First-principles data

## Cr<sub>5</sub>Te<sub>8</sub> (chromium telluride) in P-3m1, biaxially strained by -2% in the (0001) plane
DFT-PBE results
strain normal to the (0001) plane: 2.391 %

## SrHgPBr in Pmm2
revPBE+D3(BJ) results
hole mass (harmonic mean over directions): 0.904 m_e
shear modulus (Hill average): 10.42 GPa
Young's modulus (Hill average): 27.42 GPa
Poisson's ratio (Hill average): 0.316
longitudinal speed of sound in a polycrystal: 2.581 km/s

## Pb<sub>2</sub>HfTaO<sub>6</sub> (lead hafnium tantalum oxide) in P4/mmm
DFT-PBEsol results
density: 10.66 g/cm³
mean distance to the nearest neighbour: 2.188 Å
lattice constant a: 4.077 Å
lattice constant c: 8.151 Å
mean distance from the Ta site to its 6 nearest neighbours: 2.023 Å

## AuBiSeTe in P3m1, under 2 GPa
DFT-PBE results
density of states within about 0.2 eV of the Fermi level: 0.228 states/eV per atom
mean Fermi velocity: 3.281 10⁵ m/s

## β-quartz GeO<sub>2</sub> in P6<sub>2</sub>22
GW (G₀W₀@PBE) results
calculated band gap: 5.78 eV
experimental value: GeO2 (rutile, P42/mnm): band gap 4.68 eV (10 K, optical absorption)

## BiSb<sub>3</sub>Te<sub>6</sub> in R3m, biaxially strained by -1% in the (0001) plane
SevenNet-0+D3(BJ) (machine-learned potential) results
energy relative to the unstrained cell: 0.955 meV/atom
mean in-plane stress, positive in tension: -0.492 GPa

## HgZnSeTe in R3m
DFT-PBE results
remark: doubtful
elastic constant C44: 15.59 GPa
Poisson's ratio (Hill average): 0.322
longitudinal speed of sound in a polycrystal: 3.175 km/s
transverse speed of sound in a polycrystal: 1.627 km/s
elastic Debye temperature: 174.6 K

## ordered Sc<sub>0.25</sub>Al<sub>0.25</sub>In<sub>0.5</sub>N in P2/m, biaxially strained by -1% in the (001) plane
DFT-HSE06 results
calculated smallest direct gap: 2.453 eV

## Na<sub>2</sub>CdSnSe<sub>4</sub> (sodium cadmium tin selenide) in C2/m
DFT-PBEsol results
lattice constant a: 14.05 Å
lattice constant b: 3.971 Å
lattice constant c: 6.911 Å
density: 5.186 g/cm³
mean distance to the nearest neighbour: 2.776 Å
β of the conventional cell: 99.91 °

## In<sub>2</sub>B<sub>3</sub>P<sub>5</sub> in Imm2
DFT-PBEsol results
energy of formation: -0.04 eV per atom

## quartz-type GaAsO<sub>4</sub>
DFT-PBEsol results
remark: doubtful
hole mass (harmonic mean over directions): 3.572 m_e

## LiCrS<sub>2</sub> (lithium chromium sulfide) in P-3m1
DFT-PBEsol results
remark: not the ground state
elastic constant C44: 35.90 GPa
largest spin moment on one atom: 2.849 μB
Poisson's ratio (Hill average): 0.235
longitudinal speed of sound in a polycrystal: 6.162 km/s
transverse speed of sound in a polycrystal: 3.627 km/s
elastic Debye temperature: 483.0 K
experimental value: ordered moment 2.26 μB (powder, for Cr, neutron diffraction)

## Ta2WC3 in C2/m, +2.4% uniaxial strain along [010]
DFT-PBEsol results
calculated band gap: 0.00 eV

## BiTaSe<sub>4</sub> (bismuth tantalum selenide) in P-6m2, biaxially strained by -3% in the (0001) plane
DFT-r2SCAN results
density of states within about 0.2 eV of the Fermi level: 0.734 states/eV per atom

## 1T-PtSe<sub>2</sub> in P-3m1, uniaxial strain ∥ [0001]: +1%
PBE+D3(BJ) results
lattice constant a: 3.766 Å
lattice constant c: 4.868 Å
density: 9.806 g/cm³
mean distance to the nearest neighbour: 2.526 Å
shortest distance from Se to its first shell of neighbours: 2.526 Å
longest distance from Se to its first shell of neighbours: 2.526 Å
experimental value: unstrained PtSe2 (P-3m1): density 9.53 g/cm³; unstrained PtSe2 (trigonal, C6, P-3m1): a = 3.724, c = 5.062 Å

## TaVO<sub>5</sub> (tantalum vanadium oxide) in Pmm2
DFT-r2SCAN results
lattice constant a: 3.719 Å
lattice constant b: 12.41 Å
lattice constant c: 3.931 Å
density: 5.708 g/cm³
mean distance to the nearest neighbour: 1.799 Å
shortest distance from O to its first shell of neighbours: 1.600 Å